First-principles data

Calculations on MgCd2ZnTe3Se in P1 with PBEsol yield a mass density of 5.263 g/cc, a mean NN distance of 2.591 Å, a lattice parameter along the a axis of 6.258 Å, a unit cell dimension b of 6.259 Å, a c-axis length of 7.634 Å and an avg. distance from Te to its 4 NNs of 2.754 Å.

Calculations on a 2D sheet of rhombohedral ordered PtS0.5Te0.5 in R3m (3 ML) with PBE (remark: doubtful) yield a work function of 4.61 eV.

With LDA, we obtain for rutile GeO2 in P42/mnm a V/N of 9.2 Å3/atom. Experimentally, it has a volume of 9.26 Å³/atom (diffraction).

With WC, we obtain for cubic ordered Cs0.25K0.75Br in Im-3m a computed largest energy gap near the Fermi level of 3.664 eV and a computed HOMO-LUMO gap of 3.664 eV.

With PBE, we obtain for the orthorhombic VNbP2 (010) surface in Imm2 (film thickness 9.9 Å) a work function of 4.66 eV.

Calculations on hexagonal KS in P-62m with PBE yield a lattice parameter along the a axis of 8.584 Å and a c-axis length of 5.923 Å. Experiment gives it a = 8.49, c = 5.84 Å (X-ray rotation and powder photographs).

With LDA, we obtain for a sheet of Sn2SSe in Pmc21 (1 layer) a VBM depth below vacuum of 4.70 eV.

Calculations on Ga3Al2As2P3 in Cm with PET-OMAD-S (machine-learned potential) yield a bulk modulus of 74 GPa.

With rev-vdW-DF2, we obtain for a neutral N-site vacancy (site 1 of 2) in monoclinic Ti5CN4 in C2/m (cell size N_atoms = 30) a density of states within about 0.4 eV of the Fermi energy of 0.374 states/eV per atom.

Calculations on Y2PBr3 in P4/mmm with MACE-MPA-0 (machine-learned potential) yield a bulk modulus of 50 GPa.

With LDA, we obtain for the (010) surface of CoNiSi2 in Pmc21 (17.3 Å film) a density of states within about 0.2 eV of the Fermi energy of 0.417 states/eV per atom.

With r²SCAN, we obtain for substitutional I on the S site (next to 3 Ta) in hexagonal WTaS4 in P-6m2 (1-in-16 replacement) (remark: doubtful: it includes the strain energy of another functional's geometry) a substitution energy E_sub of 0.70 eV.

Calculations on a 2D sheet of monoclinic MoWS3Se in Cm (3 ML) with PBE (remark: doubtful) yield a VBM depth below vacuum of 5.50 eV.

Calculations on trigonal HfBaS3 in P3m1 with PBE yield a V/N of 25.7 Å3/atom.

With PBEsol, we obtain for the rock-salt ZrN (110) surface in Fm-3m (film thickness 8.1 Å) a density of states within about 0.2 eV of the Fermi energy of 0.531 states/eV per atom.

Calculations on a 2D sheet of alpha-SnO in P4/nmm (3 ML) with LDA yield a computed band gap of 0.31 eV. In the lab, SnO (P4/nmm) shows an optical gap of 4.2 eV (nanostructure, 1 layer, electron energy-loss onset).

With PBE0@PBE, we obtain for a 2D sheet of β-GaS (2 ML) an electron affinity (EA) of 3.32 eV.

Calculations on the beta-CsCl (001) surface (film thickness 3.4 Å) with PBEsol yield an electron affinity (EA) of 1.17 eV.

With r²SCAN, we obtain for the WZ GaAs (10-10) surface (film thickness 10.3 Å) a computed minimum direct energy gap of 1.368 eV. Measurements on bulk GaAs (zincblende, F-43m) find a band gap of 1.4 eV.

With PBEsol, we obtain for tetragonal SnNiAg2 in P4/nmm a formation enthalpy of -0.06 eV/atom.

With PBE, we obtain for a neutral P-on-As antisite in InGaPAs in C222 (under -2.4% of biaxial strain in the (110) plane (on the ordered crystal's own axes), 32-atom cell) an average outward movement of the atoms coordinating the defect site of -0.063 Å and a largest displacement magnitude among host-lattice atoms of 0.063 Å.

Calculations on a neutral Ge vacancy (site 2 of 2) in 4H-Ge (72-atom host supercell, chemical potentials taken from the elemental phases) with r2SCAN+rVV10 (remark: doubtful: it includes the strain energy of another functional's geometry) yield an E_form of 2.58 eV.

Calculations on rhombohedral Sn2AgIrHf2 in R3m with WC yield a computed largest energy gap near the Fermi level of 0.799 eV and a computed HOMO-LUMO gap of 0.799 eV.

With PBEsol, we obtain for substitutional F on the O site (site 6 of 6) in tetragonal ordered W0.75Mo0.25O3 in P4 (1-in-24 replacement) a computed largest energy gap near the Fermi level of 0.272 eV and a computed HOMO-LUMO gap of 0.000 eV.